First-principles data

crystal & symmetry & case & method & remark & result & experiment \\
\hline
BaCoNi3O8 & R-3m & on the lattice of CaCoNi3O8 & HSE & - & net magnetic moment 0.08 μB/atom & - \\
MnRh₂In & P4/mmm & (001) in-plane biaxial strain of -2% & optB86b-vdW & - & volume 14.9 Å³/atom & - \\
MgAl₂SnO₆ & P3̄m1 & - & B3PW91 & - & onset of strong absorption (10 per μm) 6.465 eV; reflectance at 589 nm 7.285 %; refractive index at 589 nm 1.738; extinction coefficient at 589 nm 0.047; refractive index at 193 nm 1.944; extinction coefficient at 193 nm 0.145 & - \\
Ni₅Pd & P4/mmm & - & r²SCAN & - & density 9.756 g/cm³; mean distance to the nearest neighbour 2.462 Å; lattice constant a 2.549 Å; lattice constant c 10.47 Å; mean distance from the Ni site to its 12 nearest neighbours 2.507 Å & - \\
3R-tantalum disulphide & - & - & HSE06+D3(BJ) & - & theoretical band gap 0.00 eV & - \\
GaAl₄BP₆ & Cm & ε_[010] = +3%, uniaxial & GW (G0W0@PBEsol) & - & theoretical band gap 1.70 eV & - \\
Sr₂Ag₃GaSn₄ & P4̄m2 & - & LDA+SOC & doubtful & density of states within about 0.2 eV of the Fermi level 0.396 states/eV per atom & - \\
Ta₂O₅ (ditantalum pentoxide) & C2/m & - & HSE & - & volume 18.0 Å³/atom & Ta2O5 (Pmmm): volume 12.73 Å³/atom (diffraction) \\
Mg₂RuFeO₆ & R3 & R3 ordering, 54% unlike pairs & r²SCAN & doubtful & net magnetic moment 0.80 μB/atom & - \\
Ba₂AuAg₃Sn₄ & P4̄m2 & - & BEEF-vdW & - & formation energy -0.41 eV/atom & - \\
PtCu & Pm3̄m & - & WC+SOC & - & density of states within about 0.2 eV of the Fermi level 1.161 states/eV per atom; mean Fermi velocity 2.802 10⁵ m/s & - \\
Ca2LaPt2PdSn3 & Amm2 & - & optPBE-vdW & - & volume 23.4 Å³/atom & - \\
CrRhNi₂ & F222 & (001) in-plane biaxial strain of -2.4% & r²SCAN & - & density of states within about 0.4 eV of the Fermi level 1.106 states/eV per atom; largest spin moment on one atom 2.639 μB; mean in-plane stress, positive in tension -8.161 GPa & - \\
MgCu2TiO4 & I-4 & - & MACE-MPA-0 (machine-learned potential) & - & lowest optical phonon at the zone centre (negative if imaginary) 56.96 cm⁻¹ & - \\
HfTiV2N4 & Pmm2 & - & r²SCAN & - & density of states within about 0.2 eV of the Fermi level 0.593 states/eV per atom & - \\
MgHgSn₂Sb₄ & I4̄ & - & GGA-PBEsol & - & volume 34.3 Å³/atom & - \\
BaCaRu2O6 & P3m1 & - & SevenNet-0 (machine-learned potential) & - & volume 15.0 Å³/atom & - \\
Ba₂Mo₂PO₅ & P4/mmm & - & HSE & - & density of states within about 0.2 eV of the Fermi level 0.199 states/eV per atom; shear modulus (Hill average) 93.11 GPa; Young's modulus (Hill average) 237.1 GPa; elastic constant C11 298.3 GPa; elastic constant C12 152.8 GPa; elastic constant C13 78.80 GPa & - \\
Ba₃Sr₃Zn₂CdGe₃ & Imm2 & - & PET-OMAD-S (machine-learned potential) & - & volume 30.1 Å³/atom & - \\
ordered W₀.₇₅Mo₀.₂₅N & Fdd2 & - & PET-OMAD-S (machine-learned potential) & - & bulk modulus 350 GPa & - \\
Ti₅C₃P₂ & R3̄m & - & PET-OMAD-S (machine-learned potential) & - & shear modulus (Hill average) 128.5 GPa; Young's modulus (Hill average) 316.2 GPa; elastic constant C11 315.5 GPa; elastic constant C12 113.1 GPa; elastic constant C13 138.5 GPa; elastic constant C33 355.4 GPa & - \\
WOF₄ (tungsten(VI) oxytetrafluoride) & C2/c & - & HISS & - & theoretical band gap 7.10 eV & - \\
Pd₆CdSb & P4/mmm & cell parameters taken from Pd₆InSb & WC & - & density of states within about 0.2 eV of the Fermi level 0.670 states/eV per atom & - \\
ordered Zr₀.₅Ti₀.₅Se₂ & P2/m & ε_[010] = -1%, uniaxial & vdW-DF3-opt2 & - & volume 23.0 Å³/atom & unstrained Zr0.5Ti0.5Se2 (P2/m): volume 23.13 Å³/atom (diffraction) \\
In₆S₂OSe₆ & Imm2 & - & SevenNet-0 (machine-learned potential) & without LO-TO splitting & highest zone-center phonon frequency 622 cm-1 & - \\
AlB2-type magnesium diboride & P6/mmm & - & DFT-LDA & - & density of states within about 0.2 eV of the Fermi level 0.233 states/eV per atom; mean Fermi velocity 8.420 10⁵ m/s & - \\
B₆NAs₅ & Pmm2 & - & GFN1-xTB (tight binding) & without LO-TO splitting & highest zone-center phonon frequency 819 cm-1 & - \\
CsK₂I₃ & P3̄m1 & - & GGA-PBEsol & - & formation energy -1.66 eV/atom & - \\
half-Heusler MgCuSb & - & - & LAK & - & density of states within about 0.2 eV of the Fermi level 0.123 states/eV per atom & - \\
MnVCo3Ni3 & Amm2 & - & r²SCAN & doubtful: it includes the strain energy of another functional's geometry & formation energy -0.09 eV/atom & - \\
YCuGeS₃ & P2₁/m & - & HSE & - & mean distance from the Ge site to its 3 nearest neighbours 2.452 Å & - \\
MgTiGa2 & P4/mmm & - & PET-MAD-S 1.6 (machine-learned potential) & - & shear modulus (Hill average) 39.86 GPa; Young's modulus (Hill average) 102.6 GPa; elastic constant C11 143.7 GPa; elastic constant C12 40.18 GPa; elastic constant C13 57.24 GPa; elastic constant C33 124.6 GPa & - \\